According to HSE06@PBE, SnSi₂O₆ in C222 has a calculated direct band gap of 5.148 eV.

According to GFN1-xTB (tight binding), GeSi₉ in Cm has a calculated direct band gap of 0.776 eV.

According to HSE06@PBE, Na7LiB4O10 in P1 (+2% biaxial strain in the (001) plane, other dimensions held) has a calculated direct band gap of 5.255 eV.

According to PBE+U, shandite Co₃InSnS₂ has a calculated direct band gap of 0.202 eV.

At the r²SCAN level, Ga₂AlN₃ in Immm (uniaxial strain ε = +1% along [001]) shows a calculated direct band gap of 1.885 eV. When Ga2AlN3 (alloy, P63mc) is measured, the band gap is 4.09 eV (film, photoluminescence peak).

According to GW (G₀W₀@PBE), HfTiS₄ in P4̄m2 has a calculated direct band gap of 1.080 eV.

At the HSE06@PBE level, GaInBN₃ in Cmcm shows a calculated direct band gap of 1.826 eV.

According to PBE0, K3P in P63/mmc has a calculated direct band gap of 1.543 eV.

At the mBJ level, HfWO₅ in C2 shows a calculated direct band gap of 3.530 eV.

At the HSE06@PBE level, LuAlO3 in P63/mmc (-1.5% biaxial strain in the (10-10) plane) shows a calculated direct band gap of 5.945 eV.

At the r²SCAN level, Ge-III shows a calculated direct band gap of 0.548 eV.

At the PBE0@PBE level, Zn₂As₂O₇ in C2/m shows a calculated direct band gap of 4.915 eV.